First-principles data

RbAuS (space group Cmcm) was studied in r²SCAN, where its volume per atom equals 30 A^3/atom. When it is measured, the volume is 29.63 Å³/atom (diffraction).

Ca1 Rb2 S4 Th1 (space group P2/m) was studied in r²SCAN (remark: without LO-TO splitting), where its top zone-centre optical mode equals 292 cm-1.

In1 P1 (space group P4$_2$/mnm) was studied in r²SCAN, where its ρ$_{calc}$ equals 4.459 g/cm^3, its average nearest-neighbor distance equals 2.537 Å, its unit-cell parameter a equals 7.201 Å, its c-axis lattice parameter equals 4.188 Å and its d$_{min}$(In–any atom) equals 2.537 Å. Measurements on In1 P1 (F-43m) find a density of 4.81 g/cm³.

Within r2SCAN+D3(BJ)-ATM, Li5 P1 S1 (space group P4/mmm) (uniaxial strain ∥ [001]: -0.8%) is found to have a volume per atom of 14 A^3/atom.